Simulation summary

* La5Si3O (Fmmm): r2SCAN a 11.50 Å, b-axis length 11.50 Å, c-axis length 14.25 Å
* half-Heusler TiPtGe (F-43m, no. 216), Co substituting for Ti, 1 in every 8 substituted: r2SCAN a 5.942 Å, average nearest-neighbor distance at the 4-coordinate dopant site 2.588 Å, relative change in volume per atom -0.398 %
* Ba3Sn2O7 (P2/m, no. 10), K substituting for Ba (8-fold site), 1 in every 6 substituted: r2SCAN a 4.169 Å, b-axis length 4.071 Å, c-axis length 11.08 Å, average nearest-neighbor distance at the 8-coordinate dopant site 2.870 Å, relative change in volume per atom -2.338 %
* SrPS3 (P21/c, no. 14): HSE06 a 6.756 Å, b-axis length 7.647 Å, c-axis length 11.45 Å [experimental value: a = 6.643, b = 7.557, c = 11.397 Å (on the paper's own axes)]
* ZrSe3 (P21/m, no. 11): HSE06+D3 a 5.401 Å, b-axis length 3.747 Å, c-axis length 9.649 Å, D_calc 5.626 g/cm^3, mean nearest-neighbour (NN) spacing 2.527 Å, average distance from Zr to its 8 nearest neighbors 2.767 Å [experimental value: a = 5.411, b = 3.749, c = 9.44 Å (on the paper's own axes)]
* Sc6CrTe2 (P-62m, no. 189), Se substituting for Te, 1 in every 6 substituted: r2SCAN a 7.605 Å, c-axis length 3.927 Å, average nearest-neighbor distance at the 9-coordinate dopant site 2.996 Å, relative change in volume per atom -1.612 %
* cubic TlMnCl3: r2SCAN a 5.003 Å [experimental value: a = 5.02 Å (G0, cubic perovskite, 330 K)]
* ordered PbSe0.25Te0.75 (R-3m, no. 166), Sb substituting for Te (site 3 of 3), with 16.7% antimony: r2SCAN a 4.512 Å, c-axis length 89.75 Å, average nearest-neighbor distance at the 6-coordinate dopant site 3.138 Å, relative change in volume per atom -1.401 %
* Ca4LuB3O10 (Cm, no. 8): r2SCAN a 8.043 Å, b-axis length 15.95 Å, c-axis length 3.486 Å
* SrCa5O6 (C2/m, no. 12): r2SCAN a 5.954 Å, b-axis length 10.31 Å, c-axis length 5.949 Å
* TiB (Pnma, no. 62), Br substituting for B, 1 in every 16 substituted: r2SCAN a 6.157 Å, b-axis length 3.087 Å, c-axis length 4.596 Å, average nearest-neighbor distance at the 2-coordinate dopant site 2.308 Å, relative change in volume per atom 3.058 %
* RuSe2 (C2/m, no. 12): r2SCAN+D3(BJ) a 12.61 Å, b-axis length 3.584 Å, c-axis length 5.748 Å
* Cu2ZnGeTe4 (I-42m), Si substituting for Ge, 1 in 4: r2SCAN a 6.020 Å, c-axis length 11.94 Å, average nearest-neighbor distance at the 4-coordinate dopant site 2.568 Å, relative change in volume per atom -0.583 %
* Co2AgCu (I4/mmm, no. 139): r2SCAN a 3.575 Å, c-axis length 8.017 Å
* L12 MnNi3, Pd substituting for Mn, 1 in every 8 substituted: PBEsol a 3.515 Å, average nearest-neighbor distance at the 12-coordinate dopant site 2.518 Å, relative change in volume per atom 0.923 %
* CaAg6Ga4 (P-6m2, no. 187): r2SCAN a 7.415 Å, c-axis length 4.319 Å